Benchmark for C28H8F10S4 (P-1)

Volume: calculated: r2SCAN+rVV10 11.38 Å³/atom | expt.: 11.87 Å³/atom (153 K, diffraction)